With PBEsol, we obtain for CoRh$_{2}$NiAl$_{4}$ [I4mm, no. 107] an atomic volume of 12.4 Å^3/atom.
Calculations on FePtNi$_{2}$ [Pmmm, no. 47] (under biaxial strain of -0.8% in the (001) plane) with EAM (force field) yield an atomic volume of 11.4 Å^3/atom.
With MACE-MPA-0 (machine-learned potential), we obtain for PZT 50/50 [Pmm2, no. 25] (under biaxial strain of +1% in the (001) plane) an atomic volume of 14.6 Å^3/atom.
Calculations on ordered Mg$_{0.5}$Zn$_{0.5}$O [P3m1, no. 156] (under biaxial strain of +1.5% in the (0001) plane) with LDA+U yield an atomic volume of 11.6 Å^3/atom.
Calculations on KSr2AsCl2 [P-6m2] with PET-MAD-S 1.6 (machine-learned potential) yield an atomic volume of 31.7 Å^3/atom.
In experiments on Ga2O3 (C2/m), the volume is 10.44 Å³/atom (273 K, diffraction). Calculations on alpha-gallium(III) oxide with LDA yield an atomic volume of 9.6 Å^3/atom.
Calculations on Zr3C2 [P63/mmc] (at 4 GPa) with LDA yield an atomic volume of 14.7 Å^3/atom.
With LDA, we obtain for CdMg$_{2}$Bi$_{2}$ [P$\bar{3}$m1, no. 164] an atomic volume of 27.6 Å^3/atom.
With MACE-MPA-0 (machine-learned potential), we obtain for MnFe2 [C2/m] (-2.25% uniaxial strain along [100]) an atomic volume of 10.6 Å^3/atom.
Calculations on Sc2CaZrO6 [R3] with rigid-ion Morse (force field) yield an atomic volume of 12.6 Å^3/atom.
With PBE, we obtain for TaSiC$_{2}$ [P3m1, no. 156] (P3m1-type order, 12% pairs of dissimilar atoms) an atomic volume of 12.4 Å^3/atom.
Calculations on Hg$_{2}$CdTe$_{3}$ [C2, no. 5] (under biaxial strain of +1.2% in the (001) plane) with PBE yield an atomic volume of 34.3 Å^3/atom.
With PBE, we obtain for TiMoH [Cm, no. 8] (under biaxial strain of -2.4% in the (100) plane) an atomic volume of 11.2 Å^3/atom.
Calculations on CaPt$_{5}$ [P6/mmm, no. 191] with PBE yield an atomic volume of 18.7 Å^3/atom.
Calculations on La$_{2}$ScGaO$_{6}$ [Fm$\bar{3}$m, no. 225] (pressure: 15 GPa) with MACE-MPA-0 (machine-learned potential) yield an atomic volume of 11.8 Å^3/atom.
With AM05, we obtain for CoNi$_{5}$O$_{6}$ [P$\bar{3}$m1, no. 164] (under biaxial strain of +2.4% in the (0001) plane) an atomic volume of 8.9 Å^3/atom.
Calculations on MoAg [R$\bar{3}$m, no. 166] with r2SCAN+rVV10 yield an atomic volume of 16.0 Å^3/atom.
Calculations on Na$_{6}$AsPSe$_{8}$ [P$\bar{4}$, no. 81] (under biaxial strain of -0.75% in the (001) plane) with PBEsol yield an atomic volume of 23.8 Å^3/atom.
Calculations on BiTaTe4 [Pmn21] (-0.8% biaxial strain in the (001) plane) with CHGNet 0.3.0+D3(BJ) (machine-learned potential) yield an atomic volume of 29.6 Å^3/atom.
With SevenNet-0 (machine-learned potential), we obtain for RuAu$_{4}$ [R$\bar{3}$m, no. 166] (under biaxial strain of +1.5% in the (0001) plane) an atomic volume of 17.3 Å^3/atom.
With PBEsol, we obtain for GeSc$_{2}$Se$_{2}$Te$_{2}$ [I$\bar{4}$m2, no. 119] ([100] axis strained uniaxially by +2%) an atomic volume of 26.0 Å^3/atom.
When VO2 (P21/c) at ambient pressure is measured, the volume is 9.84 Å³/atom (diffraction). With PBE, we obtain for VO2 [I4/m] (at 10 GPa) an atomic volume of 11.1 Å^3/atom.
With GFN1-xTB (tight binding), we obtain for Si$_{3}$C [R3m, no. 160] ([1$\bar{1}$00] axis strained uniaxially by -3%) an atomic volume of 16.0 Å^3/atom.
Experimentally, NaIn (Fd-3m) has a volume of 24.63 Å³/atom (diffraction). With PBE, we obtain for NaIn [Pm$\bar{3}$m, no. 221] an atomic volume of 27.0 Å^3/atom.